Task: estimate the LDA result for orthorhombic AlB2PAs2 in Imm2 (+2.4% uniaxial strain along [010]).
Answer: calculated band gap 0.56 eV

As measured, unstrained Si3N4 (P31c) has an optical gap of 5.6 eV (powder, diffuse reflectance edge).
Q: What does PBEsol give for α-Si3N4 (+4.5% biaxial strain in the (11-20) plane)?
A: The calculated band gap is 4.20 eV.

Task: estimate the HSE12 result for orthorhombic La-Pt-Ni-Zn compound La2PtNiZn4 in Amm2.
Answer: calculated band gap 0.00 eV

Experimentally, In0.75Ga0.25P (P63mc) has a band gap of 1.6 eV (nanostructure, 10 K, photoluminescence assigned to band-to-band emission).
Q: What does revTPSS give for rhombohedral indium gallium phosphide In3GaP4 in R-3m?
A: The calculated band gap is 0.00 eV.

Q: What does HSE06 give for cubic barium aluminum niobium oxide Ba2AlNbO6 in Fm-3m (+2.4% uniaxial strain along [111], other dimensions held)?
A: The calculated band gap is 4.39 eV.

Q: What does r²SCAN give for trigonal In4Ga2P3As3 in P3m1 (at 4 GPa)?
A: The calculated band gap is 0.62 eV.

Q: What does PBEsol give for Mg2Pd3Sb in P-3m1 (+2.4% biaxial strain in the (0001) plane)?
A: The calculated band gap is 0.00 eV.

Task: estimate the N12-SX result for CsCaAs in P4/nmm.
Answer: calculated band gap 2.14 eV

Q: What does HSE06 give for SrCaPb2TeSe2S in Pm?
A: The calculated band gap is 2.13 eV.

Task: estimate the HSE06 result for trigonal nickel selenide NiSe2 in P-3m1.
Answer: calculated band gap 0.00 eV

Q: What does SCAN give for La3Zn2Si in P4/mmm?
A: The calculated band gap is 0.00 eV.

Q: What does r²SCAN give for MoPt3 in Pm-3m?
A: The calculated band gap is 0.00 eV.